| Compound | Space group | Case | Method | Result | experimental value |
|---|---|---|---|---|---|
| CuCrO4 | Cmcm | - | r2SCAN+U | shear modulus 40 GPa; Young's modulus 104 GPa | - |
| Mo3Ni2O8 | P6_3mc, #186 | (11-20)-oriented surface | r2SCAN+U | ionization energy 5.83 eV | - |
| Mg7SiN6 | Ibam, #72 | - | DFT (r2SCAN) | volume 11.3 Å³/atom | - |
| NaMn3Se6 | P-3m1 | - | r2SCAN+rVV10 | formation energy -0.80 eV/atom | - |
| RaF2 | Fm-3m | (111) surface | DFT (r2SCAN) | surface energy 0.31 J/m2 | - |
| Cr2MoV8 | C2/m, #12 | (1 1 0)-oriented surface | DFT (r2SCAN) | surface energy 2.77 J/m2 | - |
| ordered Hf0.875Ti0.125O2 | P1, #1 | - | hybrid DFT (HSE06) | formation energy -3.54 eV/atom | - |
| GaCdCuS3 | Cm, #8 | - | GLLB-SC | theoretical excess of the least direct gap over the band gap in GLLB-SC 0.00 eV | - |
| BaTiP2O8 | C2/m, #12 | - | r2SCAN+rVV10 | bulk modulus 71 GPa | - |
| Dy2Mo2O7 | Fd-3m | - | DFT (r2SCAN) | shear modulus 87 GPa; Young's modulus 229 GPa | - |
| BaSF | Cmce, #64 | - | hybrid DFT (HSE06) | theoretical least direct gap 3.37 eV | BaSF (C2/m): band gap = 2.7 eV (optical reflectance) |
| CoTi5 | Cmcm, #63 | - | DFT (r2SCAN) | volume 15.9 Å³/atom | - |
| CuSrO2 | Cmcm, #63 | - | r2SCAN+U+rVV10 | bulk modulus 105 GPa | - |
| SnAu2Na3 | Fmm2, #42 | - | DFT (r2SCAN) | bulk modulus 36 GPa | - |
| Ga3Sc9O2 | P-3m1, #164 | - | DFT (r2SCAN) | volume 17.8 Å³/atom | - |
| Co7Si | Fm-3m, #225 | - | DFT (r2SCAN) | bulk modulus 204 GPa | - |
| Ca2SrN2 | P-3m1, #164 | - | hybrid DFT (HSE06) | theoretical band gap 2.68 eV | - |
| Co4Hf3Ge2Si2 | Immm, #71 | - | DFT (r2SCAN) | largest atomic moment 0.62 μB; magnetisation 0.15 T; size of the spin polarisation at Fermi level 1 %; lead of parallel spins over the best other order 4 meV per magnetic atom | - |
| Ta4Li2O11 | R-3c, #167 | - | DFT (r2SCAN) | volume 12.0 Å³/atom | - |
| MgSc2 | Cmcm, #63 | - | DFT (r2SCAN) | shear modulus 26 GPa; Young's modulus 66 GPa | - |
| Li2TeS3 | P21/c | - | hybrid DFT (HSE06) | theoretical band gap 1.62 eV | optical gap = 1.95 eV (at an unstated temperature, from the optical absorption spectrum) |
| double perovskite lanthanum magnesium titanate | - | (0 1 0)-oriented surface | DFT (r2SCAN) | surface energy 1.26 J/m2 | - |
| ZnBa2Si2O7 | P-42_1m, #113 | - | G0W0 from r2SCAN, before the exciton | theoretical band gap by G0W0, before the exciton 6.87 eV | - |
| cubic perovskite lanthanum gallate | - | - | hybrid DFT (HSE06) | formation energy -2.75 eV/atom | - |